Computed values

wurtzite ZnSe in #186, under an applied pressure of 1 GPa | HSE06@PBE | theoretical bandgap 2.50 eV [experiment: ZnSe (wurtzite, P63mc) at ambient pressure: band gap 2.8 eV (300 K, direct)]
TlYS2 in #166 | LDA | theoretical bandgap 1.20 eV
cubic RuSe2, under an applied pressure of 3 GPa | LDA (remark: doubtful: the gap is so narrow that the bands may be crossed or inverted) | theoretical bandgap 0.13 eV [experiment: RuSe2 (Pa-3) at ambient pressure: band gap 0.9 eV]
clausthalite (PbSe) | HSE06 | theoretical bandgap 0.66 eV [experiment: band gap 0.28 eV (direct)]
zinc-blende GaP in F-43m, +1% biaxial strain in the (001) plane, other dimensions held | GW (G0W0 from PBEsol) | theoretical bandgap 1.98 eV [experiment: unstrained GaP (sphalerite, F-43m): band gap 2.24 eV (298 K)]
AuGa2 in #225, under an applied pressure of 5 GPa | PBE | theoretical bandgap 0.00 eV [experiment: AuGa2 (CaF2 type, Fm-3m) at ambient pressure: band gap 0 eV (a metal, no gap)]
LiAlSi in #216, under an applied pressure of 10 GPa | LDA | theoretical bandgap 0.00 eV
AgCuSn3 in P3m1 | r2SCAN | theoretical bandgap 0.00 eV
CdZn2S3 in #119 | AM05 | theoretical bandgap 1.60 eV
BeZnSe2 in #160, +0.5% equibiaxial strain in (0001) | PBE | theoretical bandgap 2.35 eV
rutile GeO2 | HSE06@PBE | theoretical bandgap 3.41 eV [experiment: optical gap 5.35 eV (rutile, direct-allowed transition)]
AlBP2 in #156, +1% (11-20) biaxial strain, out-of-plane dimension fixed | PBE | theoretical bandgap 0.43 eV
zinc-blende CdS in F-43m, -0.75% biaxial strain in the (111) plane | LDA | theoretical bandgap 1.15 eV [experiment: unstrained CdS (sphalerite, F-43m): band gap 2.4 eV]
rock-salt KF | PBE0@PBE | theoretical bandgap 9.20 eV [experiment: band gap 11.0 eV]
InGaN2 in I-42d | HSE06@PBE | theoretical bandgap 1.48 eV [experiment: In0.5Ga0.5N (alloy, wurtzite, P63mc): band gap 1.75 eV (film, 295 K, optical absorption)]
Ga2AlN3 in P3m1 | HSE06+D3(BJ) | theoretical bandgap 3.66 eV [experiment: Ga2AlN3 (alloy, P63mc): band gap 4.09 eV (film, photoluminescence peak)]
zinc-blende AlAs in #216, under an applied pressure of 0.5 GPa | r2SCAN | theoretical bandgap 1.81 eV [experiment: AlAs (F-43m) at ambient pressure: band gap 2.16 eV (298 K)]
rock-salt SnTe in Fm-3m | optB88-vdW | theoretical bandgap 0.24 eV [experiment: band gap 0.2 eV]
CsO3Br in R3m | HSE06 | theoretical bandgap 5.51 eV
NaNCO in R3m, at 4 GPa | PBEsol | theoretical bandgap 4.49 eV
LuVSe4 in #141 | PBE | theoretical bandgap 0.27 eV
Zn2STe in P3m1, +2% biaxial strain in the (0001) plane | PBEsol | theoretical bandgap 0.24 eV [experiment: unstrained ZnS0.5Te0.5 (alloy): band gap 2.36 eV]
δ′-NbN in #194, under an applied pressure of 4 GPa | revPBE | theoretical bandgap 0.00 eV [experiment: NbN (δ, cubic, Fm-3m) at ambient pressure: band gap 0 eV (a metal, no gap)]
GaB3As4 in P-43m | PBE+D4 | theoretical bandgap 0.42 eV
B11 ZrAg, +3.6% uniaxial strain parallel to [110] | rVV10 | theoretical bandgap 0.00 eV
Li4Cl3F in #221 | HSE06@PBE | theoretical bandgap 7.30 eV
Be2C in Fm-3m, at 10 GPa | r2SCAN | theoretical bandgap 1.55 eV
LaCuS2 in R-3m | PBEsol | theoretical bandgap 2.13 eV
MgZnO2 in #187 | r²SCAN+D3(BJ) | theoretical bandgap 1.80 eV [experiment: MgZnO2 (alloy, P63mc): band gap 4.5 eV (film)]
antifluorite Na2Te | GLLB-SC | theoretical bandgap 4.55 eV
hexagonal La2O3 in #164, -2.4% equibiaxial strain in (0001) | HSE06@PBE | theoretical bandgap 5.70 eV [experiment: unstrained La2O3 (P-3m1): band gap 6.0 eV]
2H-SnS2, under an applied pressure of 1 GPa | HSE06 | theoretical bandgap 1.95 eV [experiment: SnS2 (P-3m1) at ambient pressure: band gap 2.2 eV (298 K, direct)]